DFT results

## beta-Ge3N4 [P63/m], Bi substituting for Ge, 1 in 12
DFT-PBE results
lattice parameter a: 8.262 angstrom
cell length c: 3.168 angstrom
mean distance between the dopant and its 4 nearest neighbours: 2.159 angstrom
relative change in volume per atom: 4.235 %

## monoclinic ordered SnSi1.5Ge0.5C2 [Cm], P at the C position (site 3 of 4), substitution level 1/12
DFT (r2SCAN) results
lattice parameter a: 6.016 angstrom
unit-cell edge length b: 3.472 angstrom
cell length c: 14.51 angstrom
mean distance between the dopant and its 4 nearest neighbours: 2.380 angstrom
relative change in volume per atom: 3.604 %

## MgZnAl4O8 [I-4m2], In substituting for Al, 1 in 8
DFT-PBEsol results
lattice parameter a: 5.812 angstrom
cell length c: 8.197 angstrom
mean distance between the dopant and its 6 nearest neighbours: 2.129 angstrom
relative change in volume per atom: 4.103 %

## orthorhombic ordered InTe0.5Se0.5 [Pmn21]
r²SCAN+D3(BJ) results
lattice parameter a: 4.181 angstrom
unit-cell edge length b: 17.48 angstrom
cell length c: 7.192 angstrom
density: 5.510 g/cc
avg. NN distance rNN: 2.701 angstrom
avg. interlayer spacing: 8.742 angstrom

## ordered W0.5Mo0.5, (100) surface slab, thickness ≈ 8 Å
DFT-PBE results
lattice parameter a: 4.470 angstrom
unit-cell edge length b: 4.496 angstrom
avg. NN distance rNN: 2.663 angstrom
out-of-plane distance between the outermost atoms: 6.079 angstrom

## monoclinic In2Al2P3Bi [Pm]
DFT (r2SCAN) results
lattice parameter a: 5.910 angstrom
unit-cell edge length b: 4.170 angstrom
cell length c: 8.314 angstrom

## trigonal Sn2GeSTe2 [P3m1]
DFT-PBEsol results
lattice parameter a: 4.210 angstrom
cell length c: 10.48 angstrom
density: 6.169 g/cc
avg. NN distance rNN: 2.880 angstrom
shortest interatomic distance: 2.769 angstrom

## PtPdSi2 [Pmc21], under +2.4% of biaxial strain in the (010) plane (on the ordered crystal's own axes)
DFT-PBE results
lattice parameter a: 3.642 angstrom
unit-cell edge length b: 5.944 angstrom
cell length c: 5.759 angstrom

## monoclinic NbMoPt4Si6 [Pm], Zn at the Pt position (site 3 of 4), substitution level 1/8
DFT-PBEsol results
lattice parameter a: 5.462 angstrom
unit-cell edge length b: 3.539 angstrom
cell length c: 9.172 angstrom
mean distance between the dopant and its 5 nearest neighbours: 2.539 angstrom
relative change in volume per atom: -0.098 %

## stolzite (lead tungstate)
DFT-PBEsol results
lattice parameter a: 5.465 angstrom
cell length c: 11.91 angstrom
density: 8.499 g/cc
avg. NN distance rNN: 1.932 angstrom
mean interatomic distance between tungsten and its 4 nearest neighbouring atoms: 1.800 angstrom
experiment: a = 5.451, c = 12.034 Å (scheelite type), density = 8.46 g/cm³ (given as specific gravity)

## tetragonal CuO (cupric oxide) [P42/mmc], N at the O position, dopant: N, 6.25%
DFT (r2SCAN) results
lattice parameter a: 2.895 angstrom
cell length c: 5.128 angstrom
mean distance between the dopant and its 4 nearest neighbours: 1.899 angstrom
relative change in volume per atom: -0.391 %

## PbFI, Bi at the Pb position in a sheet, biaxial ε∥ = +1.5%, doping level 1 in 8
DFT-PBE results
lattice parameter a: 4.279 angstrom
out-of-plane distance between the outermost atoms: 6.410 angstrom
mean distance between the dopant and its 4 nearest neighbours: 3.093 angstrom
areal strain based on area per atom: 0.000 %

## monoclinic Ag9In2Sn [P2/m]
DFT-PBEsol results
lattice parameter a: 5.858 angstrom
unit-cell edge length b: 4.172 angstrom
cell length c: 9.250 angstrom

## monoclinic ordered Ge1.5Si1.5N4 [Cc]
DFT-PBE results
lattice parameter a: 8.079 angstrom
unit-cell edge length b: 13.93 angstrom
cell length c: 5.825 angstrom
interaxial angle β in the conventional cell: 90.63 degrees

## Hf3ZrN4 [P4/mmm], O substituting for N (next to 2 Hf and 4 Zr), 1 in 16
DFT (r2SCAN) results
lattice parameter a: 3.203 angstrom
cell length c: 9.071 angstrom
mean distance between the dopant and its 6 nearest neighbours: 2.331 angstrom
relative change in volume per atom: 0.052 %

## TaN (tantalum nitride), (11-20) surface slab, thickness ≈ 7 Å
DFT-PBEsol results
lattice parameter a: 2.873 angstrom
unit-cell edge length b: 5.068 angstrom
avg. NN distance rNN: 2.135 angstrom
out-of-plane distance between the outermost atoms: 5.674 angstrom

## Sc2O3 [R-3c]
DFT-PBEsol results
lattice parameter a: 5.322 angstrom
cell length c: 14.15 angstrom

## hexagonal BaScGeH [P-6m2], Cs at the Ba position, substitution level 1/8
DFT (r2SCAN) results
lattice parameter a: 4.750 angstrom
cell length c: 4.713 angstrom
mean distance between the dopant and its 3 nearest neighbours: 2.879 angstrom
relative change in volume per atom: 0.332 %

## monoclinic ordered K0.5Na0.5HS [Pm]
DFT (r2SCAN) results
lattice parameter a: 4.149 angstrom
unit-cell edge length b: 4.773 angstrom
cell length c: 6.308 angstrom
density: 1.734 g/cc
avg. NN distance rNN: 1.841 angstrom
average S nearest-neighbor distance: 1.345 angstrom

## GaSe [P-6m2], Hg substituting for Ga (site 2 of 2), under +1% of biaxial strain in the (0001) plane, 1 in 16
PBE+D3(BJ) results
lattice parameter a: 3.817 angstrom
cell length c: 15.61 angstrom
mean distance between the dopant and its 4 nearest neighbours: 2.629 angstrom
relative change in volume per atom: -1.139 %

## monoclinic WTiV2O8 [Pm]
DFT-PBEsol results
lattice parameter a: 4.636 angstrom
unit-cell edge length b: 2.875 angstrom
cell length c: 9.289 angstrom
density: 6.192 g/cc
avg. NN distance rNN: 1.909 angstrom
interaxial angle β in the conventional cell: 90.93 degrees

## cubic MnNi2Al [Fm-3m]
DFT-PBEsol results
lattice parameter a: 5.711 angstrom
experiment: a = 5.818 Å (powder, X-ray diffraction)

## triclinic K5Te3 [P-1], Bi at the Te position (10-fold site), substitution level 1/12
DFT-PBE results
lattice parameter a: 6.601 angstrom
unit-cell edge length b: 10.41 angstrom
cell length c: 10.24 angstrom
mean distance between the dopant and its 10 nearest neighbours: 3.865 angstrom
relative change in volume per atom: 0.866 %

## orthorhombic K2Au2GeSe4 [Fddd]
DFT-PBE results
lattice parameter a: 6.512 angstrom
unit-cell edge length b: 13.98 angstrom
cell length c: 23.54 angstrom
density: 5.334 g/cc
avg. NN distance rNN: 2.659 angstrom
shortest interatomic distance: 2.417 angstrom

## monoclinic PdNi7Ge4Si4 [Pm], In at the Ge position (site 2 of 4), dopant: In, 12.5%
DFT-PBE results
lattice parameter a: 5.881 angstrom
unit-cell edge length b: 3.375 angstrom
cell length c: 10.92 angstrom
mean distance between the dopant and its 8 nearest neighbours: 2.653 angstrom
relative change in volume per atom: 1.488 %

## Zn3SiO5 [P4/nmm]
DFT-PBE results
lattice parameter a: 6.466 angstrom
cell length c: 4.737 angstrom
density: 5.102 g/cc
avg. NN distance rNN: 1.812 angstrom
mean interatomic distance between zinc and its 5 nearest neighbouring atoms: 2.141 angstrom

## orthorhombic In2Ga4PAs5 [Pmm2]
DFT-PBEsol results
lattice parameter a: 4.076 angstrom
unit-cell edge length b: 12.22 angstrom
cell length c: 5.766 angstrom

## Zn2GeSiN4 [Pc]
DFT-PBE results
lattice parameter a: 5.161 angstrom
unit-cell edge length b: 5.395 angstrom
cell length c: 8.212 angstrom

## monoclinic ordered Sn0.375Si0.125Ge0.5 [Cm], Al at the Sn position (site 1 of 3), substitution level 1/12
DFT-PBE results
lattice parameter a: 15.66 angstrom
unit-cell edge length b: 4.271 angstrom
cell length c: 7.360 angstrom
mean distance between the dopant and its 4 nearest neighbours: 2.551 angstrom
relative change in volume per atom: -1.597 %

## rhombohedral ordered Na0.5Li0.5NbO3 [R3], Hg at the Li position, substitution level 1/4
DFT-PBEsol results
lattice parameter a: 5.408 angstrom
cell length c: 13.76 angstrom
mean distance between the dopant and its 6 nearest neighbours: 2.496 angstrom
relative change in volume per atom: 2.456 %

## chalcopyrite ZnGeP2 [I-42d]
DFT-PBE results
lattice parameter a: 5.500 angstrom
cell length c: 10.85 angstrom
density: 4.049 g/cc
avg. NN distance rNN: 2.365 angstrom
mean interatomic distance between phosphorus and its 4 nearest neighbouring atoms: 2.370 angstrom
experiment: a = 5.46, c = 10.76 Å (chalcopyrite), density = 4.175 g/cm³ (chalcopyrite)

## triclinic ordered MoS1.5Se0.5 [P-1], W at the Mo position (next to 4 S and 2 Se), substitution level 1/8
PBE+D3(BJ) results
lattice parameter a: 3.182 angstrom
unit-cell edge length b: 5.503 angstrom
cell length c: 12.65 angstrom
mean distance between the dopant and its 6 nearest neighbours: 2.442 angstrom
relative change in volume per atom: 0.119 %